According to DFT-PBEsol, orthorhombic CsPbCl3 (space group Cmcm) has a volume of 33.0 Å³/atom. In experiments on CsPbCl3 (Pm-3m), the volume is 35.22 Å³/atom (diffraction).
According to DFT (LDA), Hf2ZnCd (space group P4/mmm) has a computed band gap of 0.00 eV.